Simulation summary

According to DFT-PBEsol, tetragonal AlPd6Te (space group P4/mmm) has a density of states within about 0.2 eV of the Fermi level of 0.583 states/eV per atom, a shear modulus (Hill average) of 52.99 GPa, a Young's modulus (Hill average) of 144.4 GPa, an elastic constant C11 of 228.8 GPa, an elastic constant C12 of 148.4 GPa and an elastic constant C13 of 150.5 GPa.
At the rev-vdW-DF2 level, orthorhombic diarsenic triselenide (space group Pnma) shows a theoretical smallest direct gap of 0.570 eV. Measurements on As2Se3 (phase not stated) find a smallest direct gap of 2.0 eV (single crystal, 300 K, optical absorption).
At the DFT (r2SCAN) level, CsHgGaF6 (space group P312) shows a volume of 19.9 Å³/atom.
At the TPSS level, 15R-ZnS (space group R3m) (+4.5% biaxial strain in the (0001) plane, other dimensions held) shows an electron effective mass of 0.17 m_e. Experiment gives unstrained ZnS (F-43m) an electron mass of 0.2 m_e (infrared cyclotron resonance in pulsed fields).
According to DFT (LDA), hexagonal C2SeSnTa4 (space group P-6m2) (remark: doubtful: it includes the strain energy of another functional's geometry) has a formation energy of -0.54 eV/atom.
At the DFT-PBEsol level, monoclinic Br6Cs2Nb (space group C2/m) shows a formation energy of -1.50 eV/atom.
According to hybrid DFT (HSE06), hexagonal AlC2Nb5 (space group P-6m2) has a theoretical band gap of 0.00 eV.
According to r²SCAN+D4, monoclinic C2H2N6O4 (space group P21/c) (at 1.5 GPa) has a volume of 10.1 Å³/atom. Experimentally, C2H2N6O4 (P21/c) at ambient pressure has a volume of 11.47 Å³/atom (293 K, diffraction).
According to DFT (r2SCAN), monoclinic Pd7V3 (space group C2/m) (opposite spins on successive (010) layers) has a theoretical band gap of 0.00 eV.
At the DFT-PBEsol level, tetragonal TaTiW6 (space group P4/mmm) shows a density of states within about 0.2 eV of the Fermi level of 0.541 states/eV per atom, a shear modulus (Hill average) of 111.3 GPa, a Young's modulus (Hill average) of 294.8 GPa, an elastic constant C11 of 428.1 GPa, an elastic constant C12 of 219.6 GPa and an elastic constant C13 of 195.5 GPa.
According to MACE-MPA-0 (machine-learned potential), monoclinic Al6N2P3Sb (space group Pm) (remark: without LO-TO splitting) has a highest zone-center phonon of 581 cm-1.
According to DFT-PBEsol, hexagonal GeHg2Na2Sn (space group P-6m2) has a reflectance at 589 nm of 62.92 %, a refractive index at 589 nm of 3.538, an extinction coefficient at 589 nm of 4.192, a refractive index at 193 nm of 0.576 and an extinction coefficient at 193 nm of 1.634.